With r²SCAN, we obtain for CaTiAsH (space group P4/nmm, tetragonal) an enthalpy of formation of -0.93 eV/atom. With r²SCAN, we obtain for RaGdMn2O5 (space group P4/mmm, tetragonal) a volume of 13.3 Å³ per atom. With r2SCAN+U, we obtain for La2NiAlO6 (space group C2/m) an enthalpy of formation of -3.05 eV/atom. With PBE, we obtain for Li2(N3)Cl (space group Pmc21, orthorhombic) a bulk modulus B0 of 15 GPa. When CdGa2S4 (defect chalcopyrite, I-4) is measured, the density is 4.03 g/cm³. Calculations on CdGa2S4 (space group P-42c) with r²SCAN yield a density of 3.93 g cm⁻³ and a crystal binding energy relative to isolated atoms of 3.47 eV/atom. With HSE06, we obtain for LuAgHgF6 (space group P-6) a calculated smallest direct band-gap energy Eg,dir of 3.31 eV, a density of 8.55 g cm⁻³ and a ΔE vs. competing phases of 9 meV/atom. With r2SCAN+U, we obtain for CsCoFeF6 (space group C2/m, monoclinic) an enthalpy of formation of -2.70 eV/atom. With r2SCAN+U, we obtain for LiFeF4 (space group P2/c, monoclinic) an enthalpy of formation of -2.82 eV/atom. When CrNiAs (P-62m) is measured, the net moment is 0.37 μB/atom (at 4.2 K, from magnetisation, by an Arrott plot, on a polycrystal). With PBE, we obtain for CrNiAs (space group P-62m, hexagonal) a net spin moment of 0.99 μ_B/atom. With r²SCAN, we obtain for Ti2Sn (space group P63/mmc) an enthalpy of formation of -0.37 eV/atom. With HSE06, we obtain for Na3CuF4 (space group Cm) a calculated smallest direct band-gap energy Eg,dir of 4.43 eV. Calculations on Mn2O(SO4) (space group C2/m) with r2SCAN+U yield a calculated smallest direct band-gap energy Eg,dir of 3.25 eV. Calculations on PbSnSeS (space group Pmc21, orthorhombic) with r2SCAN+rVV10 yield an enthalpy of formation of -0.58 eV/atom. Calculations on GdPd7B2 (space group C222, orthorhombic) with r²SCAN yield a minimum plasma energy ħω_p over all directions of 2.47 eV, a plasma frequency maximized over polarization directions of 3.36 eV, a Fermi velocity (RMS average) of 3.91 10⁵ m/s, a resistivity–MFP product of 24.5 10⁻¹⁶ Ω m², a (ρλ)_min (best transport axis) of 21.8 10⁻¹⁶ Ω m² and a resistivity–mean free path product along the least favorable axis of 30.3 10⁻¹⁶ Ω m². With HSE06, we obtain for Li2Y2CdTe5 (space group P3m1) a calculated smallest direct band-gap energy Eg,dir of 2.55 eV, a density of 5.21 g cm⁻³ and a ΔE vs. competing phases of 26 meV/atom. As measured, CdSO4 (Pmn21) has a formation enthalpy of -935 kJ/mol (298 K). Calculations on CdSO4 (space group Cmcm, orthorhombic) with HSE06 yield an enthalpy of formation of -1.45 eV/atom. Calculations on Na6Ge2O7 (space group R-3, rhombohedral) with a learned potential, on a structure that the potential relaxed and DFT didn't yield a mean atomic volume of the structure optimised with a machine-learned potential and not with DFT of 15.54 Å³ per atom, an E_f (MLIP energy and geometry, not DFT-relaxed) of -1.960 eV/atom and an energy relative to competing phases from a machine-learning potential, on a geometry optimized with the potential but not with DFT of 57 meV/atom. Experimentally, CaCO3 (R-3c) has a size of the birefringence of 0.172 (chalk pigment). Experimentally, CaCO3 (calcite) has a refractive index of 1.658 (at 589 nm, one index of a birefringent crystal). With r2SCAN with independent particles and HSE06's gap, at long wavelengths, we obtain for CaCO3 (space group P3221) (gap: HSE06, wavelength: 589, thickness: 500) a zero-frequency IPA refractive index n(0) of 1.64 and a long-wavelength birefringence in the independent-particle approximation of 0.117. Calculations on NaNbCl6 (space group P21, monoclinic) with r2SCAN+rVV10 yield a calculated smallest direct band-gap energy Eg,dir of 2.58 eV. With r2SCAN+U+rVV10, we obtain for V2OF2 (space group C2/c, monoclinic) a volume of 11.7 Å³ per atom. With r2SCAN+U, we obtain for La4NiMn3O12 (space group R-3, rhombohedral) a volume of 11.9 Å³ per atom. Calculations on β-Co2(OH)3Cl with r²SCAN yield a volume of 10.7 Å³ per atom. With r²SCAN, we obtain for Ca3Ga2As4 (space group C2/c) a density of 4.25 g cm⁻³, a ΔE vs. competing phases of 11 meV/atom and a crystal binding energy relative to isolated atoms of 3.63 eV/atom. With r²SCAN, we obtain for Be3(BO3)F3 (space group Cmc21, orthorhombic) a volume of 12.9 Å³ per atom. With r²SCAN, we obtain for Cs3Cd2As2F13 (space group C2/m) an enthalpy of formation of -2.58 eV/atom. With r²SCAN, we obtain for MnSn2O6 (space group P42/mnm, tetragonal) a density of 6.45 g cm⁻³, a ΔE vs. competing phases of 42 meV/atom and a crystal binding energy relative to isolated atoms of 4.85 eV/atom. Calculations on Ho3AuO6 (space group P-1, triclinic) with r²SCAN yield an enthalpy of formation of -3.04 eV/atom. With PBE, we obtain for BaRhO3 (space group P63/mmc, hexagonal) an enthalpy of formation of -1.65 eV/atom. Calculations on CsMoCl6 (space group R-3m) with PBEsol yield a volume of 28.8 Å³ per atom. With r²SCAN, we obtain for ScAlC (space group Cmcm) an enthalpy of formation of -0.60 eV/atom. Calculations on NaMnF4 (space group P21/c, monoclinic) with r2SCAN+rVV10 yield an enthalpy of formation of -2.98 eV/atom. In the lab, Li2PtO3 (C2/m) shows a band gap of 2.3 eV (UV-visible reflectance). With HSE06, we obtain for Li2PtO3 (space group C2/m, monoclinic) a calculated smallest direct band-gap energy Eg,dir of 3.81 eV.